Simulation summary

* MnPd5 (space group No. 65): DFT-PBEsol longitudinal speed of sound in a polycrystal 4.947 km/s, transverse speed of sound in a polycrystal 2.429 km/s, elastic Debye temperature 333.9 K
* Na3Hg2In3Te8 (space group No. 81): DFT-HSE06 lowest optical phonon at the zone centre (negative if imaginary) 17.33 cm⁻¹
* MgZn3Se3Te (space group No. 38), -1.5% isotropic strain within the (001) plane: DFT-PBEsol lowest optical phonon at the zone centre (negative if imaginary) 45.15 cm⁻¹
* GaAl4BAs6 (space group No. 8): DFT-PBEsol formation energy -0.25 eV per atom
* CdSiBr6 (space group No. 148): PET-MAD-S 1.6+D3(BJ) (machine-learned potential) formation energy -0.92 eV per atom
* Ru2Rh4In5Ga (space group No. 107), +2% axial strain in the [110] direction: PET-MAD-S 1.6 (machine-learned potential) volume 16.1 Å³ per atom
* LiKSO4 (space group No. 82): DFT-r2SCAN density 2.140 g/cm³, mean distance to the nearest neighbour 1.725 Å, lattice constant a 5.401 Å, lattice constant c 7.559 Å, mean distance from the K site to its 4 nearest neighbours 2.742 Å; vs expt.: LiKSO4 (P63): density 2.393 g/cm³
* KHF2 (space group R-3m): DFT-HSE06 calculated band gap 8.72 eV
* double perovskite Ba2CdWO6 (space group No. 225): DFT-r2SCAN (remark: without LO-TO splitting) highest zone-center phonon 842 cm⁻¹; vs expt.: highest zone-centre phonon 845 cm⁻¹ (powder, Raman)
* AgHgInS3 (space group No. 8): PET-OMat-S (machine-learned potential) formation energy -0.33 eV per atom
* Ta5Si (space group No. 166): DFT-PBEsol density of states within about 0.2 eV of the Fermi level 0.807 states/eV per atom
* Zn6S5Te (space group Cm), +2% uniaxial strain along [010], other dimensions held: DFT-HSE06 (remark: without LO-TO splitting) highest zone-center phonon 328 cm⁻¹
* NaCuC2 (space group P4/mmm), -0.5% uniaxial strain along [100]: DFT-PBEsol (remark: without LO-TO splitting) highest zone-center phonon 1967 cm⁻¹
* LaRhAs (space group I41md), -1.5% biaxial strain in the (001) plane: DFT-HSE06 volume 21.5 Å³ per atom; vs expt.: unstrained LaRhAs (I41md): volume 21.84 Å³/atom (diffraction)
* La3YSc4Sb4 (space group No. 107): DFT-PBEsol (remark: without LO-TO splitting) highest zone-center phonon 239 cm⁻¹
* LaMo2Si2C (space group No. 123), +0.8% axial strain in the [110] direction: DFT-PBEsol volume 16.0 Å³ per atom